Simulation summary

GeSiN2O in Cc, +1% uniaxial strain along [010]
functional: HSE06@PBE
calculated direct band gap: 5.402 eV

BaSrHf2O6 in P4/mmm, -1.5% biaxial strain in the (001) plane
functional: HSE06@PBE
calculated direct band gap: 5.671 eV

AgAu3S2 in C2/m
functional: DFT-r2SCAN
calculated direct band gap: 0.737 eV

Sc3BN4 in R-3m
functional: PBE0
calculated direct band gap: 3.174 eV

h-BN, +1.5% uniaxial deformation along [0001]
functional: HSE06@PBE
calculated direct band gap: 4.905 eV
measured: BN (hexagonal (layered), P63/mmc): smallest direct gap 6.42 eV (film, 300 K, photocurrent excitation spectroscopy)

tetragonal GeO2
functional: DFT-PBE
calculated direct band gap: 1.600 eV
measured: band gap 4.68 eV (rutile)

TiSiC2 in P63mc, -1.5% uniaxial deformation along [0001]
functional: PBE0
calculated direct band gap: 2.812 eV

TiSiO4 in I-4
functional: MS2
calculated direct band gap: 4.782 eV

InTe, sheet, +2% biaxial strain in its plane
functional: HSE03
calculated direct band gap: 1.517 eV

GeSi7 in Amm2, under 3 GPa pressure
functional: GFN1-xTB (tight binding)
calculated direct band gap: 0.364 eV

MgCdS2 in P3m1
functional: vdW-DF-C09
calculated direct band gap: 1.998 eV

SnPtS4 in P3m1, +0.8% biaxial strain in the (0001) plane
functional: PBE0
calculated direct band gap: 2.902 eV

Sn2GeSi3N8 in Pm, biaxially strained by +2.25% in the (001) plane
functional: HSE06@PBE
calculated direct band gap: 3.290 eV

Mg3Cd4HgSe8 in Pm
functional: GLLB-SC
calculated direct band gap: 1.935 eV

Pb8SeTe7 in C2/m, +0.8% uniaxial strain along [010]
functional: DFT (LDA)
calculated direct band gap: 0.485 eV

β-BiI, +2% uniaxial deformation along [100]
functional: HSE06@PBE
calculated direct band gap: 1.012 eV
measured: BiI (C2/m): band gap 0.14 eV (ARPES on cleaved)

HfGe2SiO8 in Pm, biaxially strained by -0.8% in the (001) plane
functional: r²SCANh
calculated direct band gap: 3.464 eV

tetragonal CaTiO3, biaxially strained by +2.4% in the (001) plane
functional: GLLB-SC
calculated direct band gap: 4.235 eV
measured: unstrained CaTiO3 (orthorhombic perovskite, Pnma): smallest direct gap 3.5 eV (Gamma-Gamma, approximate)

10H-SiC in P3m1, +2% uniaxial deformation along [0001]
functional: HSE06@PBE
calculated direct band gap: 4.149 eV
measured: unstrained SiC (cubic, F-43m): smallest direct gap 6.0 eV (300 K)

Cs2NiF6 in Fm-3m
functional: DFT-r2SCAN
calculated direct band gap: 2.091 eV

GeCSe4 in Cc, +3.38% [100]/[010] shear strain
functional: HSE06@PBE
calculated direct band gap: 1.994 eV

AgNaHI in P4mm, on the lattice of KNaHI
functional: DFT-PBE
calculated direct band gap: 1.759 eV

cinnabar-type HgTe
functional: GW (G0W0@PBE)
calculated direct band gap: 1.204 eV
measured: HgTe (zincblende, F-43m): band gap 0.0 eV (298 K, zero-gap, direct)

Sr2SnS4 in Ama2, +1% uniaxial deformation along [100]
functional: DFT-r2SCAN
calculated direct band gap: 3.068 eV

PbCdS2O6 in Pm
functional: GLLB-SC
calculated direct band gap: 5.040 eV

GeSi2 in I-4m2, +2% [001] uniaxial strain, lateral dimensions fixed
functional: HSE06@PBE
calculated direct band gap: 1.329 eV

BaSrNI in R3m
functional: DFT-PBEsol
calculated direct band gap: 1.504 eV

LuAlO3 in Imma
functional: LAK
calculated direct band gap: 5.322 eV

MgZn2O3 in P3m1, biaxially strained by -3% in the (10-10) plane
functional: DFT (LDA)
calculated direct band gap: 1.418 eV
measured: MgZn2O3 (alloy, P63mc): band gap 3.99 eV (film, optical transmission)

WSSe, free-standing 2D crystal, biaxially strained in plane by -1.2%
functional: HSE06@PBE
calculated direct band gap: 2.580 eV

InGa3Se3S in P3m1, biaxially strained by -1% in the (0001) plane
functional: HSE06@PBE
calculated direct band gap: 1.642 eV

Hg2BeS2Se in I-4m2
functional: DFT-HSE06
calculated direct band gap: 1.060 eV